Calculated properties

formula  space group  system  method  remark  result  experiment
(1 1 0) TiMoRe<sub>2</sub> surface  Fm-3m, no. 225  8.8 Å thick layer  r²SCAN+SOC  -  density of states within about 0.2 eV of the Fermi energy 0.770 states/eV per atom  -
Ti2WAl9  P4/mmm  Ta substituting for Ti, 1 in 4  DFT (PBEsol)  -  substitution energy E<sub>sub</sub> 0.89 eV  -
PdIr<sub>3</sub>Si<sub>8</sub>  Cmmm, no. 65  -  DFT (PBE)  doubtful: it includes the strain energy of another functional's geometry  formation energy from the elements -0.43 eV per atom  -
C14 zirconium dialuminide  P6<sub>3</sub>/mmc, no. 194  neutral carbon in an interstitial position (C<sub>i</sub>), 36-atom simulation cell  WC  -  density of states within about 0.4 eV of the Fermi energy 0.386 states/eV per atom  -
B20 cobalt monogermanide  -  -  PET-OMat-S (machine-learned potential)  -  formation energy from the elements -0.21 eV per atom  -
(0 1 0) VW<sub>3</sub> surface  Cmmm, no. 65  8.9 Å thick layer  DFT (r2SCAN)  -  surface energy 3.42 J m-2  -
HgZn<sub>3</sub>Te<sub>2</sub>Se<sub>2</sub>  Cm, no. 8  -  DFT (r2SCAN)  -  average bond length from Se to its 4 closest atoms 2.543 Å; average bond length from Te to its 4 closest atoms 2.680 Å  -
ordered In<sub>0.5</sub>Ga<sub>0.5</sub>Se  P3m1, no. 156  2D sheet, 4-layer stack  r²SCAN+D3(BJ)  -  electron affinity 4.64 eV  -
B<sub>3</sub>N<sub>2</sub>P  P3m1, no. 156  -  revPBE  -  density of states within about 0.4 eV of the Fermi energy 0.053 states/eV per atom  -
wurtzite AlP  P63mc  -  DFT (PBEsol)  -  V/N 20.8 A^3/atom  -
ZnSiO3  P-1  -  HSE06@PBE  -  theoretical widest DOS gap near the Fermi level E<sub>F</sub> 5.111 eV; theoretical E<sub>LUMO</sub> − E<sub>HOMO</sub> 5.111 eV  -
orthorhombic InBAlAs3(1 0 0) surface  No. 44  slab thickness = 5.7 Å  revPBE+D3(BJ)  doubtful: it includes the strain energy of another functional's geometry  surface energy 0.96 J m-2  -
MoW2S3Te3  -  sheet  DFT (PBEsol)  doubtful: it includes the strain energy of another functional's geometry  mixing energy relative to isostructural MoSTe and WSTe sheets -3.030 meV atom⁻¹  -
indium(I) iodide (InI)  -  2D sheet  DFT (PBEsol)  -  ionization energy 4.94 eV  -
Y<sub>2</sub>ScAl<sub>3</sub>N<sub>6</sub>  Pmmm, no. 47  -  PET-OMat-S (machine-learned potential)  -  V/N 11.5 A^3/atom  -
PdNiSi  Cm, no. 8  germanium-on-silicon substitution (Ge<sub>Si</sub>) (next to 4 Ni and 5 Pd), sublattice concentration 1/9  DFT (r2SCAN)  doubtful: it includes the strain energy of another functional's geometry  substitution energy E<sub>sub</sub> 0.82 eV  -
V<sub>2</sub>F<sub>3</sub>Br<sub>3</sub>  -  2D sheet  rVV10  -  net magnetization 0.50 μB/atom  -
ordered BiSb<sub>0.75</sub>As<sub>0.25</sub>  R3m, no. 160  -  PET-OMAD-S (machine-learned potential)  -  bulk modulus 40 GPa  -
YZnSiN<sub>3</sub>  Cc, no. 9  -  DFT (PBEsol)  doubtful  orientationally averaged effective hole mass (harmonic average) 1.578 m_0  -
SrGa<sub>2</sub>H<sub>2</sub>  P-3m1, no. 164  neutral vacancy on the gallium sublattice (V<sub>Ga</sub>), 30-atom supercell, elemental reference states  DFT (PBE)  -  E<sub>form</sub> 2.11 eV  -
In3AlGa2P3As3  P31m  neutral P-on-As antisite (next to 1 Al and 3 In), 36-atom cell  DFT (PBE)  -  average nearest-neighbor outward relaxation at the defect site -0.064 Å; largest displacement magnitude among host-lattice atoms 0.078 Å  -
TaW3Si8  P4/mmm  Nb substituting for W (site 2 of 2), 1 in 6  optB88-vdW  -  density of states within about 0.4 eV of the Fermi energy 0.227 states/eV per atom  -
rutile germanium dioxide  P4<sub>2</sub>/mnm, no. 136  -  MS2  doubtful: it includes the strain energy of another functional's geometry  formation energy from the elements -1.72 eV per atom  formation enthalpy -580.1 kJ/mol (298.15 K)
Sr<sub>2</sub>AuC  Cmcm, no. 63  -  DFT (PBE)  -  V/N 25.8 A^3/atom  -
YScCl<sub>2</sub>  P2/m, no. 10  2D sheet, layer number N = 1  DFT (LDA)  doubtful: it includes the strain energy of another functional's geometry  formation energy from the elements -1.65 eV per atom  -
ordered W<sub>0.75</sub>Mo<sub>0.25</sub>Se<sub>2</sub>  Pmm2, no. 25  chlorine-on-selenium substitution (Cl<sub>Se</sub>) (site 2 of 4), sublattice concentration 1/16  r²SCANh  doubtful: the moment doesn't fit the electron count, so bands are partly filled on this k-mesh  theoretical widest DOS gap near the Fermi level E<sub>F</sub> 0.786 eV; theoretical E<sub>LUMO</sub> − E<sub>HOMO</sub> 0.000 eV; total spin magnetic moment of the cell 0.500 Bohr magnetons; largest local spin magnetic moment μ<sub>spin</sub> 0.190 Bohr magnetons  -
(1 0 0) ordered Hf<sub>0.5</sub>Ti<sub>0.5</sub>O<sub>2</sub> surface  P2<sub>1</sub>, no. 4  9.7 Å thick layer  PET-OMat-S (machine-learned potential)  -  surface energy 1.21 J m-2  -
silver nitrite (AgNO<sub>2</sub>)  Imm2, no. 44  neutral vacancy on the oxygen sublattice (V<sub>O</sub>), 32-atom simulation cell  rev-vdW-DF2  -  total spin magnetic moment of the cell 2 Bohr magnetons; largest local spin magnetic moment μ<sub>spin</sub> 0.650 Bohr magnetons  -
(11-20) PtCoO<sub>2</sub> delafossite surface  -  5.6 Å thick layer  PBE+U  -  density of states within about 0.2 eV of the Fermi energy 0.329 states/eV per atom  -
CdZnPF  P-6m2, no. 187  germanium-on-phosphorus substitution (Ge<sub>P</sub>), sublattice concentration 1/8  DFT (PBE)  -  density of states within about 0.4 eV of the Fermi energy 0.124 states/eV per atom  -
FeAl<sub>2</sub>B<sub>6</sub>  R-3m, no. 166  -  DFT (PBE)  -  C<sub>13</sub> 53.88 GPa; C<sub>33</sub> 356.4 GPa; C<sub>44</sub> 59.78 GPa; largest local spin magnetic moment μ<sub>spin</sub> 1.788 Bohr magnetons; ν (Hill average) 0.257  -
Al<sub>5</sub>PAs<sub>3</sub>Sb  R3m, no. 160  tin-on-arsenic substitution (Sn<sub>As</sub>) (site 1 of 3), sublattice concentration 1/12  r²SCAN+rVV10  doubtful  total spin magnetic moment of the cell 0.111 Bohr magnetons; largest local spin magnetic moment μ<sub>spin</sub> 0.015 Bohr magnetons  -